Task: estimate the SCAN+rVV10 result for SnPt6W (space group P4/mmm, tetragonal).
Answer: electronic density of states near the Fermi level (within about 0.2 eV) 0.765 states/eV per atom

Q: What does HISS give for Cu2LuMg (space group Fm-3m, cubic)?
A: The electronic density of states near the Fermi level (within about 0.2 eV) is 0.571 states/eV per atom and the avg. Fermi velocity vF is 6.654 10⁵ m/s.

Task: estimate the DFT-r2SCAN result for ZnRuTi4 (space group P4/mmm, tetragonal).
Answer: electronic density of states near the Fermi level (within about 0.2 eV) 0.637 states/eV per atom

Task: estimate the AM05 result for Sr3Zn (space group P4/mmm) (+1% biaxial strain in the (001) plane).
Answer: electronic density of states near the Fermi level (within about 0.2 eV) 0.981 states/eV per atom and avg. Fermi velocity vF 3.321 10⁵ m/s

Task: estimate the DFT (LDA) result for Co3Mn (space group P-6m2, hexagonal).
Answer: electronic density of states near the Fermi level (within about 0.2 eV) 1.455 states/eV per atom, avg. Fermi velocity vF 2.592 10⁵ m/s, electron spin polarization in an energy window around EF 9.47 % and max. atomic spin moment ms 1.208 μB
When Co0.75Mn0.25 (alloy, Fm-3m) is measured, the ordered moment is 0.6 μB (for Co, average moment).

Q: What does DFT-r2SCAN give for ZrV4 (space group I4/m, tetragonal)?
A: The electronic density of states near the Fermi level (within about 0.2 eV) is 1.504 states/eV per atom.

Q: What does DFT-PBEsol give for PtTa2Si2 (space group Immm, orthorhombic)?
A: The electronic density of states near the Fermi level (within about 0.2 eV) is 0.307 states/eV per atom, the VRH shear modulus G is 116.2 GPa, the E_Hill is 299.6 GPa, the ν (Hill average) is 0.288, the longitudinal wave velocity of the polycrystalline aggregate is 5.364 km s⁻¹ and the aggregate shear-wave velocity VS is 2.924 km s⁻¹.

Task: estimate the DFT-r2SCAN result for Cu3Co4 (space group I4/mmm, tetragonal) (constrained to the Co4Pt3 lattice).
Answer: electronic density of states near the Fermi level (within about 0.2 eV) 0.716 states/eV per atom, electron spin polarization in an energy window around EF -61.40 %, VRH shear modulus G 46.31 GPa, E_Hill 117.0 GPa, elastic stiffness c11 143.1 GPa and elastic stiffness c12 34.55 GPa

Task: estimate the DFT-HSE06 result for BiIn4Se3 (space group I4/mmm, tetragonal) (constrained to the In4BiTe3 lattice).
Answer: electronic density of states near the Fermi level (within about 0.2 eV) 0.365 states/eV per atom

Task: estimate the DFT (LDA) result for BaMg2LaCu (space group P4/mmm).
Answer: electronic density of states near the Fermi level (within about 0.2 eV) 1.054 states/eV per atom

Task: estimate the DFT-r2SCAN result for In2NiYb (space group Cmcm, orthorhombic) (remark: doubtful).
Answer: electronic density of states near the Fermi level (within about 0.2 eV) 2.376 states/eV per atom

Q: What does r²SCAN-L give for CuAg2SiTe4 (space group I-42m, tetragonal)?
A: The electronic density of states near the Fermi level (within about 0.2 eV) is 0.530 states/eV per atom.

Task: estimate the MS2 result for FeSi-type AlPd.
Answer: electronic density of states near the Fermi level (within about 0.2 eV) 0.264 states/eV per atom

Task: estimate the DFT-PBEsol result for Fe5PtCo (space group R3m, rhombohedral).
Answer: electronic density of states near the Fermi level (within about 0.2 eV) 1.073 states/eV per atom, electron spin polarization in an energy window around EF -56.26 % and max. atomic spin moment ms 2.751 μB

Q: What does DFT-r2SCAN give for rock-salt HgTe (space group Fm-3m) (at 2 GPa)?
A: The electronic density of states near the Fermi level (within about 0.2 eV) is 0.556 states/eV per atom and the avg. Fermi velocity vF is 8.157 10⁵ m/s.

Q: What does OFR2 give for Ti3SnC (space group Pm-3m)?
A: The electronic density of states near the Fermi level (within about 0.2 eV) is 1.121 states/eV per atom.